First-principles data

BaSr<sub>2</sub>Fe<sub>2</sub>PbO<sub>9</sub> (P-3m1)
functional: SevenNet-l3i5 (machine-learned potential)
volume: 13.5 Å³/atom

NiAl<sub>4</sub> (I4/mmm)
functional: SOGGA
volume: 14.4 Å³/atom

MoFe<sub>4</sub> (I4/m)
functional: MACE-MPA-0 (machine-learned potential)
volume: 12.5 Å³/atom

Zn4SbP3I4 (Cm)
functional: PBEsol+D3
volume: 27.6 Å³/atom

Rh<sub>3</sub>Pd (I4/mmm)
functional: DFT (r2SCAN)
volume: 14.0 Å³/atom

Pd<sub>3</sub>PtSi<sub>4</sub> (Pm)
functional: DFT (r2SCAN)
volume: 14.9 Å³/atom

FeGaAl (I4mm)
functional: DFT (r2SCAN)
volume: 12.5 Å³/atom

Ba<sub>4</sub>LaO<sub>5</sub> (I4)
functional: SevenNet-l3i5 (machine-learned potential)
volume: 21.7 Å³/atom

SrCd<sub>2</sub>PbTe<sub>4</sub> (P2/m)
functional: DFT-PBEsol
volume: 30.8 Å³/atom

IrRhNi<sub>2</sub>Al<sub>4</sub> (P4/mmm)
functional: DFT-PBEsol
volume: 12.5 Å³/atom

Sc<sub>4</sub>Pd<sub>5</sub>Ag (P4/mmm)
functional: DFT (r2SCAN)
volume: 17.4 Å³/atom

2H-vanadium disulfide
functional: rev-vdW-DF2
volume: 17.0 Å³/atom

Mo<sub>2</sub>Mn<sub>3</sub>Co (R-3m)
functional: AM05
volume: 11.9 Å³/atom

Ba<sub>2</sub>Ca<sub>2</sub>SbBiS (I4mm)
functional: DFT-PBEsol
volume: 34.6 Å³/atom

NaAlSe<sub>2</sub> (I-42d)
functional: PET-OMat-S (machine-learned potential)
volume: 27.2 Å³/atom
lab value: NaAlSe2 (C2/c): volume 24.88 Å³/atom (diffraction)

α-PbO2-type magnesium fluoride
functional: SevenNet-l3i5 (machine-learned potential)
volume: 11.2 Å³/atom
lab value: MgF2 (P42/mnm): volume 10.73 Å³/atom (diffraction)